Calculated properties

[r2SCAN] Ba2P7I (P21/m): G-modulus = 16 GPa, Young's modulus E = 42 GPa
[r2SCAN] ScW2Re2B5 (Cmcm): G-modulus = 188 GPa, Young's modulus E = 470 GPa
[r2SCAN] ε-Cu₃Sn (Pmmn, No. 59): G-modulus = 45 GPa, Young's modulus E = 121 GPa [measured: shear modulus 41.69 GPa (293 K, from Young's modulus and Poisson's ratio measured in compression), Young's modulus 108.3 GPa (293 K, static compression test)]
[r2SCAN] intermetallic La₃Ga (P6₃/mmc, No. 194): G-modulus = 18 GPa, Young's modulus E = 46 GPa
[r2SCAN] intermetallic Os₅Ir₇ (R-3, No. 148), spin-paired calculation: G-modulus = 253 GPa, Young's modulus E = 627 GPa
[r2SCAN] intermetallic Pd₂In₃ (P-3m1, No. 164): G-modulus = 44 GPa, Young's modulus E = 115 GPa
[PBE] intermetallic Ho₂Al₇ (C2/m, No. 12): G-modulus = 50.5 GPa, Young's modulus E = 124 GPa
[PBE] chromium aluminum silicide (Cr₃AlSi₅) (C2, No. 5): G-modulus = 145 GPa, Young's modulus E = 345 GPa
[r2SCAN] niobium nickel boride (NbNiB) (P-62m, No. 189): G-modulus = 135.4 GPa, Young's modulus E = 348 GPa
[r2SCAN] Hf₂GeO₂ (P-3m1, No. 164): G-modulus = 89 GPa, Young's modulus E = 230 GPa
[r2SCAN] magnesium vanadium nitride (MgVN₂) (R-3m, No. 166): G-modulus = 167 GPa, Young's modulus E = 404 GPa
[r2SCAN] intermetallic LuZrHgGa₂ (Pmc2₁, No. 26): G-modulus = 54 GPa, Young's modulus E = 136 GPa
[r2SCAN] Sc(OH)F₂ (Pmc2₁, No. 26): G-modulus = 41 GPa, Young's modulus E = 106 GPa
[PBE] Al₂SiO₂N₂ (P2₁/m, No. 11): G-modulus = 76 GPa, Young's modulus E = 196 GPa
[r2SCAN] intermetallic LuIn₄ (C2/m, No. 12), spin-paired calculation: G-modulus = 24 GPa, Young's modulus E = 63 GPa
[r2SCAN+rVV10] neodymium tantalum oxide (NdTaO₄) (Pnma, No. 62): G-modulus = 66.8 GPa, Young's modulus E = 171 GPa